Computed values

Q: What does PBE give for an isolated sheet of gallium monosulfide?
A: The theoretical E_gap is 2.34 eV.

Q: What does HSE06@PBE give for the (0001) CaMg₂Sb₂ surface in P-3m1, trigonal (film thickness 7.5 Å)?
A: The theoretical E_gap is 2.26 eV.

Measurements on bulk HfO2 (phase not stated) find a band gap of 5.8 eV.
Task: estimate the HSE06@PBE result for the (100) surface of rutile HfO2 in P42/mnm (4.9 Å film).
Answer: theoretical E_gap 5.87 eV

Task: estimate the PBEsol result for the (110) NbW₂CrP₂ surface in P4mm, tetragonal (film thickness 6.8 Å) (remark: doubtful).
Answer: theoretical E_gap 0.00 eV

Q: What does PBE give for Ta₂Nb₄HgSn in Pm, monoclinic?
A: The theoretical E_gap is 0.00 eV.

Q: What does r2SCAN give for the (010) surface of Ge5STe4 in Cm (8.2 Å film)?
A: The theoretical E_gap is 0.78 eV.

In experiments on bulk InGaZnO4 (R-3m), the band gap is 3.5 eV (single crystal).
Task: estimate the r²SCAN+rVV10 result for the (11-20) indium gallium zinc oxide surface in R3m, rhombohedral (film thickness 8.4 Å).
Answer: theoretical E_gap 1.88 eV

Q: What does LDA give for a (110)-oriented slab of TaNi₂ (with a thickness of about 11 Å)?
A: The theoretical E_gap is 0.00 eV.

In experiments on bulk NiSi (Pnma), the band gap is 0 eV (a metal, no gap).
Q: What does PBEsol give for the (110) MnP-type nickel monosilicide surface in Pnma, orthorhombic (film thickness 8.4 Å)?
A: The theoretical E_gap is 0.00 eV.

Q: What does revPBE+D3 give for Li₇AgAuN₃ in R3m, rhombohedral?
A: The theoretical E_gap is 0.56 eV.

Q: What does LDA give for In₂GaSb₂As in Imm2, orthorhombic?
A: The theoretical E_gap is 0.00 eV.

Task: estimate the HSEsol result for the (11-20) Sc₂InAlN₄ surface in P3m1, trigonal (film thickness 3.5 Å).
Answer: theoretical E_gap 2.78 eV

Q: What does B3LYP give for Hf2ZrTiS8 in P2/m?
A: The theoretical E_gap is 1.48 eV.

Task: estimate the PBEsol result for Ga₆P₃Sb₂As in C2, monoclinic.
Answer: theoretical E_gap 0.38 eV

Q: What does HSE06@PBE give for the (11-20) InAlAsP surface in P3m1, trigonal (film thickness 6.2 Å)?
A: The theoretical E_gap is 1.81 eV.

Task: estimate the LDA result for the (100) Pd₂Ni₅ surface in C2/m, monoclinic (film thickness 8.0 Å).
Answer: theoretical E_gap 0.00 eV